Be2Cd4ZnHgSe8 (Cm) by GGA-PBE => cell volume per atom 25.7 Å^3/atom
CoNiAsP (Pmm2) by LAK (remark: doubtful: it includes the strain energy of another functional's geometry) => mixing energy relative to CoNiAs2 and CoNiP2 in the Pmma structure 15.73 meV/atom
WMo2AlN4 (Cm), (010) surface, 7.7 Å film by PET-OMat-S (machine-learned potential) => surface energy σ 1.20 J/m2
wurtzite beryllium telluride, As on the Te site (As_Te), 1 in 18 by GGA-PBEsol => unit-cell parameter a 3.918 Å, length of lattice vector c 6.507 Å, mean distance between the dopant and its 4 nearest neighbours 2.223 Å, relative change in volume per atom -1.679 %
B2NP (P3m1), (11-20) surface, 5.8 Å film by GGA-PBE => average nearest-neighbor distance ⟨d_NN⟩ 1.571 Å, z_max − z_min of the slab's atomic positions 5.445 Å, minimum distance between any two atoms 1.448 Å
BiCuSeO (P4/nmm), (100) surface, 7.9 Å film by GGA-PBEsol => EA 3.90 eV
Sc2InN3 (P-3m1), (10-10) surface, 11.1 Å film by r²SCAN => valence band maximum below the vacuum level 3.73 eV
Ge5SSeTe3 (Cm) by SevenNet-l3i5 (machine-learned potential) => cell volume per atom 26.1 Å^3/atom
Ge2Bi2Se5 (P-3m1), sheet, 1 layer by r2SCAN+rVV10 => valence band maximum below the vacuum level 5.62 eV
W3Ti2SiC6 (P-62m) by GGA-PBEsol => cell volume per atom 11.5 Å^3/atom
LiTaO3 (Cmcm), (100) surface, 13.2 Å film by GGA-PBEsol => EA 4.06 eV
Zn3PbSn2P6 (P-4m2) by GGA-PBEsol (remark: doubtful: the gap is so narrow that the bands may be crossed or inverted) => calculated electronic band gap 0.11 eV
SrZnAlSi2 (P3m1), (11-20) surface, 4.2 Å film by GGA-PBE => average DOS within approximately ±0.2 eV of the Fermi level 1.041 states/eV per atom
hcp lutetium, (0001) surface, 21.9 Å film by r²SCAN => average DOS within approximately ±0.2 eV of the Fermi level 1.973 states/eV per atom
delafossite LaCuO2 (R-3m), neutral La-on-Cu antisite, 32-atom cell by GGA-PBE => calculated largest energy gap near the Fermi level 1.534 eV, calculated gap between the highest occupied and lowest unoccupied levels 0.000 eV
In3PAsSb (Imm2), (010) surface, 10.9 Å film by GGA-PBE => valence band maximum below the vacuum level 4.64 eV
ScSbSe2Te (R3m), 2D sheet, 2 layers by SCAN => calculated electronic band gap 0.00 eV
Pd2GeSi (Pmn21), Ga on the Ge site (Ga_Ge), 12.5% Ga by GGA-PBE => unit-cell parameter a 3.440 Å, b 5.827 Å, length of lattice vector c 6.295 Å, mean distance between the dopant and its 8 nearest neighbours 2.686 Å, relative change in volume per atom -0.245 %
tantala (Pmmn) by HSE06@PBE => calculated smallest valence-to-conduction band gap at the same k-point 4.543 eV; vs measured: Ta2O5 (Amm2): band gap = 4.0 eV (powder, diffuse reflectance)
ZrTi4N5 (C2/m), (100) surface, 8.8 Å film by r²SCAN => average DOS within approximately ±0.2 eV of the Fermi level 0.395 states/eV per atom
ZnSnAsP (Cc) by WC (remark: doubtful: it includes the strain energy of another functional's geometry) => ΔE_f -0.17 eV atom⁻¹
3C-silicon carbide, (110) surface, 12.3 Å film, hydrogen-capped by PBEsol+D3 => EA 3.38 eV
BiSbTe3 (Pmc21), neutral Te antisite on the Bi site (Te_Bi) (site 1 of 2), 40-atom cell by PBE+D3(BJ) => avg. 1NN radial relaxation around the defect (+ outward, − inward) -0.016 Å, maximum host-atom displacement Δr_max 0.129 Å
Cu3Sn, (0001)-oriented slab, about 8 Å thick, with Ir for the outermost Sn by GGA-PBEsol => workfunction 5.03 eV